Na<sub>2</sub>TlBiBr<sub>6</sub> in R3 | r2SCAN+D4 | orientationally averaged electronic relative permittivity ε<sub>r</sub>,∞: 3.742 | directionally averaged long-wavelength refractive index: 1.935 | optical anisotropy Δn (n<sub>e</sub> − n<sub>o</sub>): 0.003
InGa<sub>4</sub>Al<sub>3</sub>N<sub>8</sub> in R3m | PBEsol (remark: doubtful) | orientationally averaged electronic relative permittivity ε<sub>r</sub>,∞: 5.829 | κ<sub>l</sub>,avg (300 K): 72.50 W/m·K | in-plane (⊥ c) lattice thermal conductivity at room temperature: 94.84 W/m·K | c-axis κ<sub>lat</sub> at room temperature: 27.82 W/m·K | lattice thermal conductivity (κ<sub>xx</sub> + κ<sub>yy</sub> + κ<sub>zz</sub>)/3 at room temperature with one isotope per element: 78.60 W/m·K | directionally averaged long-wavelength refractive index: 2.414
Ac<sub>2</sub>SeSBr<sub>2</sub> in P-4m2 | r²SCAN | orientationally averaged electronic relative permittivity ε<sub>r</sub>,∞: 4.560 | directionally averaged long-wavelength refractive index: 2.135 | optical anisotropy Δn (n<sub>e</sub> − n<sub>o</sub>): -0.103
Ge in P43212 | r²SCAN | orientationally averaged electronic relative permittivity ε<sub>r</sub>,∞: 26.19 | directionally averaged long-wavelength refractive index: 5.118; vs experiment: Ge (Fd-3m): refractive index 4.1008 (at 2000 nm, 293 K, recommended fit to published measurements); Ge (diamond, Fd-3m): electronic permittivity 16.2